Calculated properties

Crystal, Symmetry, System, Theory, Remark, Calculated band gap [eV], experiment
monoclinic As2Se3, "C2/m, #12", -1% uniaxial deformation along [001], DFT-LDA, "doubtful: the k-points may have missed a band edge, or a crossing of bands", 0.47, "As2Se3 (P21/c): band gap 1.99 eV (an indirect gap, at 10 K, by electroabsorption, on a single crystal)"
Ga3PAsSb, Imm2, +0.5% biaxial strain in the (001) plane, DFT (PBEsol), -, 0.24, -
cubic TiPbO3, "Pm-3m, #221", using the PbSnO3 cell parameters, DFT (PBE), -, 1.68, -
Hf2CoPt3Si4, C222, -, DFT (PBE), -, 0.00, -
trigonal WTiCrN3, "P3m1, #156", -, DFT (PBE), doubtful, 0.00, -
monoclinic Sn2Mg2GeO8, "C2/m, #12", -, r2SCAN meta-GGA, -, 2.44, -
trigonal ZnHgMgTe3, "P3m1, #156", biaxially strained by -1.5% in the (0001) plane, PBE0@PBE, -, 1.75, -
LaOBiS2, P4/nmm, -, HSE06 hybrid DFT, -, 1.31, "band gap 1.0 eV (tetragonal layered, CeOBiS2 type, powder, diffuse reflectance)"
rhombohedral SnCd2GeO6, "R3, #146", -, DFT (PBE), -, 0.91, -
rhombohedral Al3LuO6, "R3, #146", -, HSE06@PBE, -, 7.22, -
PtNiAl2, Pmn21, -, DFT-LDA, -, 0.00, -
monoclinic Mo4SSe7, "Pm, #6", biaxially strained by -0.75% in the (001) plane, HSE06@PBE, -, 1.29, -
Si4GeSn3, P2, -, DFT (PBEsol), -, 0.00, -
hexagonal Al6CuRu, "P-6m2, #187", -, DFT (PBEsol), -, 0.00, -
tetragonal ZnMgO2, "P-4m2, #115", -, HSE06@PBE, -, 3.60, "ZnMgO2 (alloy, P63mc): band gap 4.5 eV (film)"
monoclinic Al2GaLuO6, "Cm, #8", -, HSE06+D3(BJ), -, 4.94, -
rhombohedral Li2Na2OSe, "R3m, #160", -, DFT (PBEsol), -, 1.62, -
cubic FeMgSrH6, "F-43m, #216", -, HSE06 hybrid DFT, -, 3.96, -
LiSb3O8, P21/c, at 6 GPa, r²SCANh, -, 2.89, -
tetragonal SnSi3O8, "P-4m2, #115", under 6 GPa pressure, HSE06@PBE, -, 5.62, -
W3MoSe8, Pmm2, -1.5% uniaxial strain along [010], GFN1-xTB (tight binding), -, 1.08, -
YGaO3, P63/mmc, -, DFT (PBE), -, 2.49, -
TiNbCu3, I4mm, -, DFT-LDA, -, 0.00, -
HfTiO4, Pmmm, "+1.5% uniaxial strain along [010], other dimensions held", PBE0, -, 4.11, "HfTiO4 (orthorhombic, Pbcn): optical gap 3.42 eV (film, annealed, indirect allowed transition, XPS Hf:Ti 0.38:0.62, optical absorption)"